[r2SCAN+U] rhombohedral sodium vanadium trioxide in R3m: volume = 10.9 Å³/atom; vs measured: NaVO3 (Cc): volume = 13.74 Å³/atom (diffraction)
[r2SCAN] monoclinic K7La5H2O10 in C2/m: volume = 18.9 Å³/atom
[r2SCAN] hexagonal KW6N9 in P-62m: volume = 13.2 Å³/atom
[r2SCAN] orthorhombic HfTa2Ir2CuInSn2 in Imm2: volume = 19.8 Å³/atom